Computed values

At the r2SCAN level, Co6H [P-3m1] shows a largest atomic moment of 1.97 μB, a magnetisation of 0.00 T, a size of the spin polarisation at Fermi level of 0.0 % and a lead of parallel spins over the best other order of -15 meV per magnetic atom.
At the r2SCAN level, Fe6Co9Cu [Pm-3m] shows a largest atomic moment of 3.06 μB, a magnetisation of 2.19 T, a size of the spin polarisation at Fermi level of 13 % and a lead of parallel spins over the best other order of 318 meV per magnetic atom.
At the r2SCAN level, GdRu [Pm-3m] shows a largest atomic moment of 7.10 μB, a magnetisation of 2.08 T, a size of the spin polarisation at Fermi level of 7 % and a lead of parallel spins over the best other order of 12.2 meV per magnetic atom.
According to PBE, Cr2O(PO4) [I41/amd] has a largest atomic moment of 2.68 μB, a magnetisation of 0.00 T, a size of the spin polarisation at Fermi level of 0.0 % and a lead of parallel spins over the best other order of -98 meV per magnetic atom.
According to r2SCAN, Ba4Ru3O10 [Cmce] has a largest atomic moment of 1.08 μB, a magnetisation of 0.00 T and a lead of parallel spins over the best other order of -25 meV per magnetic atom. Experimentally, it has an ordered moment of 1 μB (for Ru, neutron powder diffraction).
According to PBE, K2NbVF6 [Fm-3m] has a largest atomic moment of 2.17 μB and a magnetisation of 0.00 T.
At the r2SCAN level, Ac2Cu2O5 [P4/mbm] shows a largest atomic moment of 0.52 μB and a magnetisation of 0.00 T.
At the r2SCAN level, La2IrO6 [P2/c] shows a largest atomic moment of 0.85 μB, a magnetisation of 0.00 T and a lead of parallel spins over the best other order of -198 meV per magnetic atom.
At the PBE+U level, Sr2Co2O5 [Pbam] (remark: the magnetic order is undecided) shows a largest atomic moment of 1.90 μB, a magnetisation of 0.00 T, a size of the spin polarisation at Fermi level of 0.0 % and a lead of parallel spins over the best other order of -3 meV per magnetic atom. In the lab, SrCoO2.5 (Ima2) shows an ordered moment of 3.12 μB (for Co, give or take 0.13, the larger of two, on the octahedral site, at 10 K, by neutron diffraction, on a powder).
At the r2SCAN+U level, RbCoO2 [Ima2] shows a largest atomic moment of 2.72 μB, a magnetisation of 0.00 T and a lead of parallel spins over the best other order of -316 meV per magnetic atom.
At the r2SCAN level, Gd3UN4 [I4/mmm] (remark: the magnetic order is undecided) shows a largest atomic moment of 6.97 μB, a magnetisation of 0.00 T, a size of the spin polarisation at Fermi level of 0.0 % and a lead of parallel spins over the best other order of -3 meV per magnetic atom.
According to r2SCAN, CeRuCuP2 [P4/nmm] has a largest atomic moment of 0.91 μB, a magnetisation of 0.14 T and a size of the spin polarisation at Fermi level of 40 %.